orthorhombic In3GaBi4 (#25); PBE+D4; volume: 28.9 Å³ per atom
SrFe2HfO6 (R3), +3% biaxial strain in the (0001) plane; optB88-vdW; net magnetic moment: 0.00 μB per atom
Sn2HfTe4Se2, 2D slab; r2SCAN; density of states within about 0.2 eV of the Fermi level: 0.256 states/eV per atom
Ga3YN4 (P-43m); PBEsol; shear modulus (Hill average): 55.88 GPa; Young's modulus (Hill average): 150.0 GPa; elastic constant C11: 209.3 GPa; elastic constant C12: 132.7 GPa; elastic constant C44: 71.95 GPa
monoclinic Sn4SiGe3 (#6); PBE; formation energy: 0.11 eV per atom
monoclinic zinc metastannate (ZnSnO3) (#12), [100], [010] shear strain component = +2.25%; PBE (remark: doubtful); hole mass (harmonic mean over directions): 3.008 m_e
InAlGa2O6 (Cm), +1.2% uniaxial strain along [100]; PBEsol; volume: 10.8 Å³ per atom
cubic Cs2PdF6 (#225), uniaxial strain ε = +2% along [111]; r2SCAN; mean electron effective mass: 3.32 electron masses
trigonal lanthanum silver oxysulfide (LaAgOS) (#156); PW91; calculated band gap: 0.26 eV
Cs2ClBr (C2/m); PBEsol (remark: doubtful); hole mass (harmonic mean over directions): 2.256 m_e
monoclinic Ba2Sn2Se3Te3 (#8); MACE-MPA-0 (machine-learned potential) (remark: doubtful: it relaxed to a cell whose proportions differ from the given one's by over 8%); formation energy: -0.84 eV per atom
hexagonal WVN2 (#194), uniaxial strain ε = +1.2% along [11-20]; PBE; volume: 9.5 Å³ per atom
LiBiBr6 (R-3); PBEsol; volume: 28.4 Å³ per atom
hexagonal Al2SeS (#187), biaxially strained by -1.6% in the (0001) plane; PET-OMat-S+D3(BJ) (machine-learned potential) (remark: without LO-TO splitting); highest zone-center phonon frequency: 485 cm⁻¹
Cd8S4Se3Te (Pm), +2% uniaxial strain along [001], other dimensions held; PBE; energy relative to the unstrained cell: 2.712 meV/atom; uniaxial stress, positive in tension: 1.510 GPa
rhombohedral Mn2HfTiO6 (#146), biaxially strained by +1% in the (0001) plane; LDA; strain normal to the (0001) plane: -1.029 %
rhombohedral AsSb3Se2Te4 (#160); MACE-MPA-0+D3(BJ) (machine-learned potential); formation energy: -0.14 eV per atom
InGa2Sb3 (P3m1); PET-OMat-S+D3(BJ) (machine-learned potential); volume: 30.9 Å³ per atom
Ti3Pd4NiSi8 (Pm), -0.5% uniaxial strain along [100]; PBE; volume: 14.6 Å³ per atom
WSSe, 2D slab; PBEsol; electron affinity: 3.67 eV
TiV (Cmmm); PBE; calculated band gap: 0.00 eV
alpha-mercurous molybdate, uniaxial strain ε = +0.8% along [001]; r2SCAN+rVV10; longest distance from O to its first shell of neighbours: 1.899 Å; mean transverse strain: -0.292 %
rock-salt lanthanum monosulfide (#225); AM05; volume: 24.5 Å³ per atom [observed: volume = 25.08 Å³/atom (diffraction)]
LiBaTiNbO6 (F-43m); r2SCAN; density: 5.080 g/cm³; mean distance to the nearest neighbour: 2.141 Å; lattice constant a: 7.928 Å; mean distance from the Li site to its 12 nearest neighbours: 2.803 Å